MnSe in P6$_{3}$/mmc
functional: DFT (PBE)
remark: not the ground state
theoretical density: 5.846 g cm⁻³
average distance from each atom to its closest neighbor: 2.671 Å
lattice parameter a: 3.852 Å
lattice parameter c: 5.919 Å
average of the 6 shortest interatomic distances from the Se site: 2.671 Å
experiment: a = 3.87, c = 6.3 Å (NiAs type, powder, 4.2 K, neutron diffraction); MnSe (cubic, Fm-3m): density 5.35 g/cm³

Cu$_{3}$Co$_{5}$ in Pmm2
functional: DFT (PBE)
theoretical density: 8.918 g cm⁻³
average distance from each atom to its closest neighbor: 2.465 Å
lattice parameter a: 2.486 Å
cell parameter along the b axis: 4.132 Å
lattice parameter c: 8.796 Å
average of the 8 shortest interatomic distances from the Cu site: 2.520 Å

TaSbSe$_{5}$ in Pm
functional: DFT (PBE)
theoretical density: 4.277 g cm⁻³
average distance from each atom to its closest neighbor: 2.511 Å
lattice parameter a: 6.987 Å
cell parameter along the b axis: 3.921 Å
lattice parameter c: 10.00 Å
β angle of the conventional unit cell: 98.91 °

Si$_{6}$C$_{5}$ in C2/m
functional: DFT (PBEsol)
theoretical density: 3.690 g cm⁻³
average distance from each atom to its closest neighbor: 2.018 Å
lattice parameter a: 5.056 Å
cell parameter along the b axis: 8.542 Å
lattice parameter c: 5.092 Å
β angle of the conventional unit cell: 110.7 °

GeZr$_{2}$SiO$_{8}$ in Cmm2
functional: DFT (PBE)
theoretical density: 5.213 g cm⁻³
average distance from each atom to its closest neighbor: 1.890 Å
lattice parameter a: 6.507 Å
cell parameter along the b axis: 6.558 Å
lattice parameter c: 6.138 Å
average of the 6 shortest interatomic distances from the Ge site: 1.951 Å

Y$_{2}$CoAg in P4/mmm
functional: DFT (PBEsol)
theoretical density: 7.019 g cm⁻³
average distance from each atom to its closest neighbor: 2.928 Å
lattice parameter a: 3.344 Å
lattice parameter c: 7.291 Å
average of the 13 shortest interatomic distances from the Y site: 3.118 Å

Sr$_{2}$PbTiO$_{6}$ in P4/mmm
functional: DFT (r2SCAN)
theoretical density: 6.427 g cm⁻³
average distance from each atom to its closest neighbor: 2.149 Å
lattice parameter a: 4.089 Å
lattice parameter c: 8.135 Å
average of the 6 shortest interatomic distances from the Pb site: 2.086 Å

LuGe$_{2}$TaO$_{6}$ in Fm-3m
functional: DFT (LDA)
theoretical density: 7.528 g cm⁻³
average distance from each atom to its closest neighbor: 2.145 Å
lattice parameter a: 8.077 Å
average of the 6 shortest interatomic distances from the Lu site: 2.089 Å

wurtzite-derived β-CuGaO$_{2}$
functional: DFT (PBEsol)
theoretical density: 5.884 g cm⁻³
average distance from each atom to its closest neighbor: 1.881 Å
lattice parameter a: 5.332 Å
cell parameter along the b axis: 6.446 Å
lattice parameter c: 5.428 Å
average of the 4 shortest interatomic distances from the Cu site: 2.132 Å
experiment: a = 5.46, b = 6.61, c = 5.274 Å (293 K, diffraction, on the paper's own axes); CuGaO2 (R-3m): density 6.034 g/cm³ (X-ray)

Sn$_{2}$Pb$_{3}$Si$_{3}$ in P3m1
functional: DFT (PBE)
theoretical density: 6.099 g cm⁻³
average distance from each atom to its closest neighbor: 2.688 Å
lattice parameter a: 4.416 Å
lattice parameter c: 15.21 Å
average of the 4 shortest interatomic distances from the Pb site: 2.857 Å

NaTiS2 in R-3m
functional: DFT (LDA)
theoretical density: 3.317 g cm⁻³
average distance from each atom to its closest neighbor: 2.514 Å
lattice parameter a: 3.437 Å
lattice parameter c: 19.82 Å
average of the 6 shortest interatomic distances from the Ti site: 2.439 Å
experiment: a = 3.469, c = 20.58 Å (diffraction)

La$_{2}$Sc$_{4}$InGaN$_{8}$ in Cmmm
functional: DFT (PBEsol)
theoretical density: 5.949 g cm⁻³
average distance from each atom to its closest neighbor: 2.222 Å
lattice parameter a: 6.815 Å
cell parameter along the b axis: 9.059 Å
lattice parameter c: 6.819 Å
average of the 6 shortest interatomic distances from the La site: 2.414 Å

CdHf$_{5}$ in P-62m
functional: DFT (r2SCAN)
theoretical density: 12.74 g cm⁻³
average distance from each atom to its closest neighbor: 3.105 Å
lattice parameter a: 5.455 Å
lattice parameter c: 5.083 Å
average of the 12 shortest interatomic distances from the Cd site: 3.126 Å

TaW$_{2}$MoC$_{4}$ in Amm2
functional: DFT (r2SCAN)
theoretical density: 13.45 g cm⁻³
average distance from each atom to its closest neighbor: 2.207 Å
lattice parameter a: 2.846 Å
cell parameter along the b axis: 5.883 Å
lattice parameter c: 10.22 Å
average of the 6 shortest interatomic distances from the C site: 2.218 Å

nitratine (NaNO$_{3}$) in R-3c
functional: DFT (PBEsol)
theoretical density: 2.274 g cm⁻³
average distance from each atom to its closest neighbor: 1.488 Å
lattice parameter a: 5.114 Å
lattice parameter c: 16.44 Å
average of the 6 shortest interatomic distances from the Na site: 2.395 Å
experiment: density 2.266 g/cm³ (nitratite), a = 5.07, c = 16.829 Å (soda niter (calcite type), 298 K, X-ray diffraction)

Pb$_{2}$ZrSnO$_{6}$ in I4mm
functional: DFT (PBEsol)
theoretical density: 8.537 g cm⁻³
average distance from each atom to its closest neighbor: 2.138 Å